First-principles data

At the HSE06 level, perite (PbBiO2Cl) shows a calculated electronic band gap of 3.2 eV. Experimentally, PbBiO2Cl (Cmcm) has an optical gap of 2.45 eV (at an unstated temperature, by diffuse reflectance, on a powder).
According to HSE06, a sheet of CdSn2S3 (Imm2) (2 layers thick) has a calculated electronic band gap of 1.1 eV.
According to HISS, the (100) face of FrAuI2Cl (I4/mmm) (8.1 Å thick layer) has a calculated electronic band gap of 2.3 eV.
According to HSE03, the (010) face of V9Cu (Cmmm) (5.9 Å thick layer) has a calculated electronic band gap of 0.0 eV.
At the HSE06 level, the (010) face of Sc2CuGe2 (C2/m) (8.1 Å thick layer) shows a calculated electronic band gap of 0.0 eV.
According to LDA, the (101) face of Mg2Sc2Zr (I4/mmm) (9.5 Å thick layer) has a calculated electronic band gap of 0.0 eV.
According to HISS, the (010) surface of Cd5S2Se2Te (Cm) (8.6 Å film) has a calculated electronic band gap of 2.7 eV.
According to HSE06, the (110) face of CaNi2In2 (C2/m) (11.1 Å thick layer) has a calculated electronic band gap of 0.0 eV.
According to PBEsol+DMFT, L12 MnPd3 (Pm-3m) has a calculated electronic band gap of 0.0 eV.
According to TASK, Nb3SBr7 (P3m1) has a calculated electronic band gap of 1.2 eV.
According to PBEsol, the (010) face of ordered Mg0.5Cd0.5S (Cm) (8.1 Å thick layer) has a calculated electronic band gap of 2.4 eV.
At the HISS level, the (100) face of Al3AsSb2 (I-4m2) (8.5 Å thick layer) shows a calculated electronic band gap of 1.6 eV.
According to HSE12s, the (010) surface of La2ZnIrO6 (P21/c) (8.6 Å film) has a calculated electronic band gap of 1.9 eV.
According to r2SCAN, Ca2Au3Al4Si2 (Cmmm) has a calculated electronic band gap of 0.0 eV.
At the HSE06+D3(BJ) level, a sheet of VSn2Se6 (R-3) (2 layers thick) (remark: not the ground state; doubtful) shows a calculated electronic band gap of 0.0 eV.
At the HSE12 level, the (101) surface of Ag3Cu2 (P4/nmm) (11.2 Å film) shows a calculated electronic band gap of 0.0 eV.